Calculated properties

1. Si2P2O (Cmc21): revPBE direction-averaged hole mass m_h (harmonic mean) 0.714 mₑ
2. 3C-CSi, +2% uniaxial strain along [110], other dimensions held: LDA direction-averaged hole mass m_h (harmonic mean) 0.513 mₑ, strain energy 6.472 meV per atom, tension-positive uniaxial stress 10.10 GPa; vs experiment: unstrained CSi (3C, F-43m): hole mass = 0.45 m_e
3. ZnTe (F-43m): PBE direction-averaged hole mass m_h (harmonic mean) 0.193 mₑ; vs experiment: hole mass = 0.6 m_e (300 K)
4. ordered Ga0.25Sc0.25Al0.5N (R-3m, No. 166): PBEsol direction-averaged hole mass m_h (harmonic mean) 0.703 mₑ, G_H 168.8 GPa, Young's modulus E in the Hill approximation 409.6 GPa, c11 499.6 GPa, c12 126.0 GPa
5. K2Te (Fm-3m): PBEsol (remark: doubtful) direction-averaged hole mass m_h (harmonic mean) 8.447 mₑ
6. Al2As2InP (I-4m2, No. 119), +0.75% biaxial strain in the (001) plane: r²SCAN direction-averaged hole mass m_h (harmonic mean) 0.249 mₑ
7. CdCl2-type Br2Cd (R-3m, No. 166): PBE+D3(BJ) (remark: doubtful) direction-averaged hole mass m_h (harmonic mean) 1.205 mₑ
8. zinc-blende AlP (F-43m): PBE direction-averaged hole mass m_h (harmonic mean) 0.353 mₑ
9. InBN2 (P-4m2): PBEsol direction-averaged hole mass m_h (harmonic mean) 0.294 mₑ, G_H 114.5 GPa, Young's modulus E in the Hill approximation 292.6 GPa, c11 399.9 GPa, c12 73.49 GPa
10. B2NP (P-4m2), -1% biaxial strain in the (001) plane: LDA direction-averaged hole mass m_h (harmonic mean) 0.304 mₑ
11. ordered Cs0.75Li0.25F (Pm-3m, No. 221): PBEsol (remark: doubtful) direction-averaged hole mass m_h (harmonic mean) 1.549 mₑ
12. MgHgSeTe (R3m): r²SCAN direction-averaged hole mass m_h (harmonic mean) 0.174 mₑ
13. ordered Ga0.5Al0.5P (R3m, No. 160): PBEsol direction-averaged hole mass m_h (harmonic mean) 0.262 mₑ
14. AlBAs2 (P-4m2): r²SCAN direction-averaged hole mass m_h (harmonic mean) 0.232 mₑ
15. ordered Mg0.5Zn0.5S0.5Se0.5 (P3m1, No. 156), at 1.5 GPa: MS2 direction-averaged hole mass m_h (harmonic mean) 0.578 mₑ
16. N2SiZn (P3m1, No. 156), at 4.5 GPa: LDA direction-averaged hole mass m_h (harmonic mean) 0.722 mₑ
17. cubic SZn: PBEsol direction-averaged hole mass m_h (harmonic mean) 0.354 mₑ, G_H 34.58 GPa, Young's modulus E in the Hill approximation 90.41 GPa, c11 106.4 GPa, c12 64.20 GPa; vs experiment: hole mass = 0.59 m_e (zincblende, 300 K), shear modulus = 30.9 GPa (isotropic average of measured elastic constants), Young's modulus = 74.5 GPa (Cleartran grade), C11 = 101 GPa (zincblende, single crystal, 298 K), C12 = 67 GPa (cubic)
18. rorisite (CaClF), -1.5% biaxial strain in the (001) plane: r²SCAN direction-averaged hole mass m_h (harmonic mean) 5.379 mₑ, strain energy 2.173 meV per atom, direction-averaged in-plane stress σ_ip (positive for tension) -1.258 GPa
19. CuS2Sc (P3m1, No. 156), +1.6% uniaxial strain along [0001]: GLLB-SC direction-averaged hole mass m_h (harmonic mean) 0.524 mₑ
20. cubic CeO2, +2.25% biaxial strain in the (001) plane, other dimensions held: r²SCAN direction-averaged hole mass m_h (harmonic mean) 1.481 mₑ, strain energy 17.27 meV per atom, direction-averaged in-plane stress σ_ip (positive for tension) 9.557 GPa
21. AlBN2 (P-4m2, No. 115): PBE (remark: doubtful) direction-averaged hole mass m_h (harmonic mean) 0.907 mₑ
22. ordered Cd0.5Zn0.5Te (P3m1, No. 156): LDA direction-averaged hole mass m_h (harmonic mean) 0.183 mₑ
23. GaN2Y (P3m1, No. 156), -1% biaxial strain in the (0001) plane: GLLB-SC (remark: doubtful) direction-averaged hole mass m_h (harmonic mean) 3.019 mₑ
24. cubic CaF2: PBEsol direction-averaged hole mass m_h (harmonic mean) 1.901 mₑ
25. GaInN3Sc (P3m1, No. 156): PBEsol direction-averaged hole mass m_h (harmonic mean) 0.647 mₑ, G_H 106.3 GPa, Young's modulus E in the Hill approximation 271.7 GPa, c11 377.5 GPa, c12 139.2 GPa
26. Na3As-type Na3Sb: PBE direction-averaged hole mass m_h (harmonic mean) 0.173 mₑ
27. AgNO3 (R-3c, No. 167): PBEsol direction-averaged hole mass m_h (harmonic mean) 2.274 mₑ, G_H 9.94 GPa, Young's modulus E in the Hill approximation 27.83 GPa, c11 72.68 GPa, c12 49.56 GPa
28. zinc-blende InP (F-43m), -0.75% uniaxial strain along [001]: PBEsol direction-averaged hole mass m_h (harmonic mean) 0.109 mₑ, strain energy 0.258 meV per atom, tension-positive uniaxial stress -0.419 GPa; vs experiment: unstrained InP (F-43m): hole mass = 0.64 m_e
29. SeZn, +2% uniaxial strain along [001], other dimensions held: WC direction-averaged hole mass m_h (harmonic mean) 0.202 mₑ, strain energy 1.476 meV per atom, tension-positive uniaxial stress 1.703 GPa; vs experiment: unstrained SeZn (F-43m): hole mass = 0.6 m_e (density-of-states)
30. KBr (Fm-3m), on the lattice of RbBr: PBEsol direction-averaged hole mass m_h (harmonic mean) 1.530 mₑ
31. ordered Sc0.5Al0.5N (P4/mmm, No. 123), -0.5% uniaxial strain along [110]: PBEsol direction-averaged hole mass m_h (harmonic mean) 0.267 mₑ, G_H 179.6 GPa, Young's modulus E in the Hill approximation 427.2 GPa, strain energy 0.311 meV per atom, tension-positive uniaxial stress -1.883 GPa
32. ClH3Na4 (Pm-3m, No. 221): rSCAN direction-averaged hole mass m_h (harmonic mean) 1.471 mₑ